Simulation summary

1. Pd$_{3}$H$_{2}$ (space group P-3m1, trigonal): DFT-r2SCAN net spin moment 0.00 μB per atom
2. MnFe$_{4}$In$_{5}$O$_{15}$ (space group Cmcm, orthorhombic): r2SCAN+U (remark: the magnetic order is undecided) net spin moment 0.16 μB per atom
3. Ti$_{4}$RuGe (space group P1, triclinic): DFT-r2SCAN net spin moment 0.00 μB per atom
4. Mn2SnGe (space group P21): DFT-r2SCAN net spin moment 0.00 μB per atom
5. Pr$_{2}$Co$_{2}$O$_{7}$ (space group Fd-3m, cubic): r2SCAN+U (remark: 4f moments left out) net spin moment 0.00 μB per atom
6. Cu$_{3}$ZnO$_{4}$ (space group P2/c, monoclinic): DFT-r2SCAN net spin moment 0.00 μB per atom
7. Ni$_{3}$MoO$_{6}$ (space group P-1, triclinic): r2SCAN+U (remark: the magnetic order is undecided) net spin moment 0.00 μB per atom
8. Mn$_{2}$P (space group Cmcm, orthorhombic): DFT-r2SCAN net spin moment 0.00 μB per atom
9. MoGeBi (space group P2/c, monoclinic): r2SCAN+rVV10 net spin moment 0.00 μB per atom
10. Hf$_{3}$CN (space group R3m, rhombohedral): DFT-r2SCAN net spin moment 0.00 μB per atom
11. In2TeSe4 (space group P-1): r2SCAN+rVV10 net spin moment 0.00 μB per atom
12. FePO4 (space group P-1): r2SCANh net spin moment 0.00 μB per atom
13. O3-type NaCrS$_{2}$: DFT-r2SCAN (remark: the magnetic order is undecided) net spin moment 0.75 μB per atom
14. orthorhombic PtSi: DFT-r2SCAN net spin moment 0.00 μB per atom
15. CoBr$_{2}$ (space group Pna2$_{1}$, orthorhombic): DFT-HSE06 net spin moment 0.00 μB per atom
16. LaBi$_{2}$ScO$_{6}$ (space group Pc, monoclinic): r2SCAN+rVV10 net spin moment 0.00 μB per atom
17. Al$_{2}$C (space group Pa-3, cubic): DFT-r2SCAN net spin moment 0.00 μB per atom
18. WOI$_{2}$ (space group P4$_{2}$/mmc, tetragonal): r2SCAN+rVV10 (remark: the magnetic order is undecided) net spin moment 0.00 μB per atom
19. NaFeO2 (space group P41212): DFT-HSE06 net spin moment 0.00 μB per atom [experimental value: NaFeO2 (R-3m): saturation moment per atom = 1.25 μB (in a saturating field, pulsed-field magnetization to 25 T)]
20. MnCo$_{2}$Ir (space group P4/nmm, tetragonal): DFT-r2SCAN net spin moment 2.01 μB per atom
21. LaNbO (space group Pmmn, orthorhombic): DFT-r2SCAN net spin moment 0.00 μB per atom
22. Cs$_{2}$Cr$_{3}$H$_{10}$ (space group C2/m, monoclinic): DFT-r2SCAN (remark: the magnetic order is undecided) net spin moment 0.27 μB per atom
23. CoInIrS$_{4}$ (space group I-42d, tetragonal): r2SCAN+rVV10 (remark: the magnetic order is undecided) net spin moment 0.11 μB per atom
24. VPdAu (space group Imm2, orthorhombic): DFT-r2SCAN net spin moment 0.00 μB per atom